{"compound": "CsBaPt₂As₂", "space_group": "P6̄m2", "method": "r2SCAN", "formation energy from the elements [eV per atom]": -0.80}
{"compound": "K₃AuSn₄", "space_group": "Pmmn", "method": "r2SCAN", "formation energy from the elements [eV per atom]": -0.39}
{"compound": "Sc4Ru7SiAs5", "space_group": "Amm2", "method": "r2SCAN", "formation energy from the elements [eV per atom]": -0.87}
{"compound": "B12Bi", "space_group": "R-3m", "system": "no spin", "method": "r2SCAN+rVV10", "formation energy from the elements [eV per atom]": 0.11}
{"compound": "K₂LiYF₆", "space_group": "Fm3̄m", "method": "r2SCAN", "formation energy from the elements [eV per atom]": -3.59}
{"compound": "KHgF3", "space_group": "R3c", "method": "r2SCAN", "formation energy from the elements [eV per atom]": -2.16}
{"compound": "sodium permanganate", "space_group": "P3₁21", "method": "PBE", "formation energy from the elements [eV per atom]": -1.46}
{"compound": "Fe₃GaF₁₂", "space_group": "R3̄c", "method": "PBEsol", "formation energy from the elements [eV per atom]": -2.25}
{"compound": "CoIBr", "space_group": "Cc", "method": "r2SCAN+U", "formation energy from the elements [eV per atom]": -0.50}
{"compound": "lutetium chloride", "space_group": "P3̄1m", "method": "r2SCAN", "formation energy from the elements [eV per atom]": -2.57, "measured": "LuCl3 (C2/m): formation enthalpy -981.1 kJ/mol (298 K, evaluated from experimental literature data)"}
{"compound": "iodine trichloride", "space_group": "P1̄", "method": "r2SCAN+rVV10", "formation energy from the elements [eV per atom]": -0.35, "measured": "formation enthalpy -89.5 kJ/mol, or -0.232 eV/atom (298 K)"}
{"compound": "Na2CdO2", "space_group": "P-1", "method": "r2SCAN", "formation energy from the elements [eV per atom]": -1.17}
{"compound": "NiRuAsO6", "space_group": "P312", "method": "r2SCAN+U", "formation energy from the elements [eV per atom]": -1.28}
{"compound": "CoMn₂FeO₆(OH)₂", "space_group": "Pm", "method": "r2SCAN", "formation energy from the elements [eV per atom]": -1.59}
{"compound": "Zn₂SiS₄", "space_group": "Pmc2₁", "method": "r2SCAN", "formation energy from the elements [eV per atom]": -0.88}
{"compound": "RbBi2", "space_group": "P63/mmc", "method": "PBE", "formation energy from the elements [eV per atom]": -0.28}
{"compound": "BaBeNH", "space_group": "Pmc2₁", "method": "PBE0", "formation energy from the elements [eV per atom]": -0.73}
{"compound": "strontium copper oxychloride", "space_group": "I4/mmm", "method": "r2SCAN+rVV10", "formation energy from the elements [eV per atom]": -2.46}
{"compound": "MnOBr", "space_group": "P21/m", "method": "r2SCAN+rVV10", "formation energy from the elements [eV per atom]": -1.59}
{"compound": "NaSbS2", "space_group": "P2/c", "method": "PBE", "formation energy from the elements [eV per atom]": -0.66}
{"compound": "1T-MnSe2", "space_group": "P-3m1", "method": "r2SCAN+rVV10", "formation energy from the elements [eV per atom]": -0.69, "measured": "MnSe2 (Pa-3): formation enthalpy -180.5 kJ/mol (298 K)"}
{"compound": "P2NH3I4", "space_group": "P1", "method": "r2SCAN+D4", "formation energy from the elements [eV per atom]": -0.15}
{"compound": "elpasolite Rb₂KAlF₆", "method": "PBE", "formation energy from the elements [eV per atom]": -3.16}
{"compound": "Mn₃NiPd₂", "space_group": "P4/mmm", "method": "PBE", "formation energy from the elements [eV per atom]": -0.21}